Compound	Space group	System	Functional	Remark	Result	experiment
Li4HfS4	Pnma	-	r2SCAN meta-GGA	-	net magnetization 0.00 μB per atom	-
Fe3Ga2	I4/mmm	-	r2SCAN meta-GGA	-	ρ 8.05 g/cm3; decomposition energy (negative if stable) 67 meV per atom; energy of cohesion 3.99 eV/atom; DOS(EF) 0.47 per eV per atom	-
Sn7Ge3O20	Cmmm	-	HSE06 hybrid DFT	-	calculated VBM–CBM gap 2.87 eV	-
columbite-type MgV2O6	Pbcn, No. 60	-	HSE06 hybrid DFT	-	calculated smallest valence-to-conduction band separation at the same k-point 3.61 eV	-
BSe	R3m	-	r2SCAN+D4	-	modulus of rigidity (G) 38 GPa; Young's modulus 92 GPa	-
Bi7 Mo1 N8 O32	Cm, No. 8	-	r2SCAN+rVV10	-	V/N 12.8 Å³ per atom	-
Ge2TeSe	P63mc	-	HSE06 hybrid DFT	-	calculated VBM–CBM gap 0.50 eV	-
B1 Fe3 O5	Pbam, No. 55	-	r2SCAN+U	-	V/N 10.0 Å³ per atom	volume = 10.14 Å³/atom (diffraction)
C1 N4 Zr2	P-3m1, No. 164	-	r2SCAN meta-GGA	-	ρ 4.73 g/cm3; decomposition energy (negative if stable) -75 meV per atom; energy of cohesion 6.73 eV/atom	-
Sc11Te16	C2/m	-	r2SCAN+rVV10	-	V/N 29.5 Å³ per atom	-
B2 C3 Ti5	Cmmm, No. 65	-	r2SCAN meta-GGA	-	modulus of rigidity (G) 174 GPa; Young's modulus 417 GPa	-
As1 Cr4 Te15 V16	Pm, No. 6	-	r2SCAN meta-GGA	-	net magnetization 0.02 μB per atom	-
C3 Lu2 N6	C2/m, No. 12	helium interstitial defect (He(i))	r2SCAN meta-GGA	-	Eb of one added He atom -0.09 eV; V(host + one He atom) − V(host) 2.0 Å³; net spin moment change of the simulation cell after inserting one helium atom 0.00 μ_B	-
alpha-NiMoO4	C2/m	(110) surface	HSE06, as a correction to r2SCAN+U+rVV10	about 1.2 eV less on a face of like energy	HSE06 depth of the valence band maximum below the vacuum level 8.62 eV; EA (HSE06, most stable surface) 4.59 eV	-
As7 Cu24 I1 S32	Cm, No. 8	-	r2SCANh	-	formation enthalpy -0.26 eV/atom	-
Ge1 Mn1 Y1	P-62m, No. 189	-	r2SCAN meta-GGA	-	bulk modulus B 81 GPa	-
Fe1 La1 Os1 Si2	I-4m2, No. 119	ISPIN = 1	r2SCAN meta-GGA	-	ρ 8.52 g/cm3; energy of cohesion 5.78 eV/atom; DOS(EF) 0.503 per eV per atom	-
Au4 Ba1 Pt1	P-6m2, No. 187	(21-32) facet	r2SCAN meta-GGA	-	surface formation energy 0.96 J m-2	-
UHf3C4	Pm-3m	-	DFT (PBEsol)	-	calculated VBM–CBM gap 0.00 eV	-
Al1 Cu2 Pt4 Zn1	P4/mmm, No. 123	(112) facet	r2SCAN meta-GGA	-	r2SCAN molecular adsorption energy of H2O -0.68 eV	-
Co12 Ta3 W1	Im-3m, No. 229	-	r2SCAN meta-GGA	-	V/N 11.7 Å³ per atom	-
omeiite (OsAs2)	Pnnm	(010) surface	r2SCAN+rVV10	-	surface formation energy 1.93 J m-2	-
C2 Ti1 V2	R-3m, No. 166	-	r2SCAN meta-GGA	-	net magnetization 0.00 μB per atom	-
La2 O1	P4/mmm, No. 123	(201) facet	r2SCAN meta-GGA	-	surface formation energy 0.86 J m-2	-